Computed values

Be2MnCo (Fm-3m), (110) surface, 3.7 Å thick film; PBEsol; net magnetic moment μ: 1.02 μB/atom
Mn3FeTe4 (P-3m1), (10-10) surface, 10.6 Å thick film; optB88-vdW; net magnetic moment μ: 1.58 μB/atom
CrGeTe2 (Pnnm), (001) surface, 4.0 Å film; PBEsol; net magnetic moment μ: 1.00 μB/atom
Co (cobalt) (Fm-3m), (110) surface, 6.2 Å thick film; PBE; net magnetic moment μ: 1.73 μB/atom
CoCu3 (Fm-3m); PBE; net magnetic moment μ: 0.39 μB/atom
BiCrS2Br2 (Pmm2), freestanding sheet, number of layers: 2; vdW-DF2; net magnetic moment μ: 0.50 μB/atom
CoCuAl (P3m1), (11-20) surface, 5.3 Å thick film; PBE; net magnetic moment μ: 0.42 μB/atom
CoCu (P-6m2); PBE; net magnetic moment μ: 0.79 μB/atom
Fe2Co3Ga (P4/mmm), (110) surface, 6.0 Å thick film; PBEsol; net magnetic moment μ: 1.55 μB/atom
Ni (nickel), (111) surface, 10.0 Å thick film; AM05; net magnetic moment μ: 0.64 μB/atom
Mn2FeNi (P4mm); LDA (remark: doubtful); net magnetic moment μ: 0.44 μB/atom
Fe3Ni2 (R-3m); PBEsol; net magnetic moment μ: 1.86 μB/atom; vs experiment: Fe0.6Ni0.4 (alloy, Fm-3m): saturation moment per atom 1.8 μB (experimental value quoted from Swartzendruber et al.)
TiReFeCo (P4mm), (110) surface, 8.3 Å thick film; LDA (remark: doubtful); net magnetic moment μ: 0.24 μB/atom
alpha-dicobalt silicide, (001) surface, 10.5 Å thick film; PBEsol; net magnetic moment μ: 0.29 μB/atom
TiBrCl (P4/nmm); HSEsol; net magnetic moment μ: 0.67 μB/atom
CrSBr (Pmmn); SCAN; net magnetic moment μ: 1.00 μB/atom; vs experiment: saturation moment per atom 0.9167 μB (orthorhombic layered van der Waals, single crystal, in a saturating field, magnetization)